V4W (I4/m)
functional: DFT-HSE06
E_form: -0.03 eV per atom

cadmium orthostannate (Cd2SnO4) (Fddd)
functional: DFT-PBEsol
median energy of optical excitations: 5.244 eV
hole conductivity effective mass (directional harmonic mean): 2.712 mₑ

CrFBr2 (Immm), on the lattice of CrFCl2
functional: DFT-HSE06
calculated band-gap energy: 2.45 eV

BiSbSe3 (Cm)
functional: DFT-r2SCAN
relative energy vs. P21/m ordering: -2.920 meV per atom

PSeSn (Pnna), -3% biaxial strain in (001), no Poisson relaxation
functional: r2SCAN+rVV10
avg. NN distance r_NN: 2.410 Å
distance from tin to the closest atom in its first coordination shell: 2.518 Å
distance from tin to the furthest atom in its first coordination sphere: 2.559 Å

ordered TiTaTe0.25Se0.75 (I4mm)
functional: r2SCAN+rVV10+SOC
E_form: -0.77 eV per atom

nevskite (bismuth monoselenide) (P-3m1), under uniaxial strain of -0.75% in the [1-100] direction
functional: r2SCAN+D3(BJ)
a: 4.193 Å
c-axis length: 23.45 Å
density: 7.990 g cm⁻³
avg. NN distance r_NN: 2.916 Å
distance from selenium to the closest atom in its first coordination shell: 2.850 Å
distance from selenium to the furthest atom in its first coordination sphere: 3.094 Å
experimental value: unstrained BiSe (P-3m1): a = 5.99 Å (298 K), density = 7.98 g/cm³

ordered CdS0.25Se0.5Te0.25 (Amm2), under an applied pressure of 2 GPa
functional: GW (G0W0@r2SCAN)
calculated E_g (direct): 1.165 eV

C4H5N2O3P (P21/c), at 3 GPa
functional: rVV10
calculated band-gap energy: 2.27 eV

corundum-type gallium(III) oxide, [11-20], [1-100] shear strain component = +2.25%
functional: HSE06+BSE
power reflection coefficient at 589 nm: 12.54 %
refractive index n (λ = 589 nm): 2.096
experimental value: Ga2O3 (R-3c): refractive index = 2.01 (film, 269 nm, at 633 nm, spectroscopic ellipsometry)

Au3NaS2Se2Zr (Cmm2)
functional: TASK
lowest photon energy hν with α ≥ 10 μm⁻¹: 2.447 eV
power reflection coefficient at 589 nm: 24.05 %
refractive index n (λ = 589 nm): 2.911
589 nm extinction coefficient: 0.191
refractive index n (λ = 193 nm): 2.019
193 nm extinction coefficient: 1.071

Nb3V2W3 (Immm)
functional: DFT-PBEsol
cell volume per atom: 15.7 A^3/atom

CuMo7 (I4/mmm)
functional: DFT-r2SCAN
electronic DOS in a window of about ±0.2 eV centered on the Fermi energy: 0.869 states/eV per atom

Cl6Cs2InLi (Fm-3m)
functional: DFT-r2SCAN
density: 3.620 g cm⁻³
avg. NN distance r_NN: 2.769 Å
a: 10.33 Å
average distance from the In site to its 6 nearest neighbors: 2.537 Å

CaN6 (Fddd), -1.2% biaxial strain in the (100) plane
functional: DFT-PBEsol
ΔE vs. the undeformed cell: 1.144 meV per atom
average in-plane stress (tensile positive): -0.997 GPa

VMo2TaSe8 (P3m1)
functional: r2SCAN+rVV10
E_form: -0.81 eV per atom

SrTiF6 (R-3m)
functional: DFT-PBEsol
bulk modulus K: 63 GPa

CH7N7O4 (Pc)
functional: HSE06+BSE
electron–hole binding energy of the lowest direct excitonic state: 3.170 eV

Ni2SiY2 (Immm)
functional: mBEEF
electronic DOS in a window of about ±0.2 eV centered on the Fermi energy: 0.674 states/eV per atom

C7H13Cl2N (P2_12_12_1)
functional: rVV10
remark: without LO-TO splitting
highest Γ-point phonon frequency: 3051 cm^-1

As6Ga4In3Sb (Cm), biaxially strained by +1% in the (001) plane
functional: PET-OMat-S (machine-learned potential)
ΔE vs. the undeformed cell: 1.793 meV per atom
average in-plane stress (tensile positive): 1.056 GPa

Ca3F2Sn (Cmcm), under an applied pressure of 2 GPa
functional: DFT-HSE06
remark: doubtful
m_e*: 0.55 mₑ

BaF6InV (P3m1), uud spin arrangement
functional: EV93
magnetic moment per atom: 0.07 μB/atom

ordered Cs0.5Rb0.5Te0.5Se0.5 (P3m1)
functional: DFT-HSE06
calculated E_g (direct): 1.931 eV
hole conductivity effective mass (directional harmonic mean): 1.893 mₑ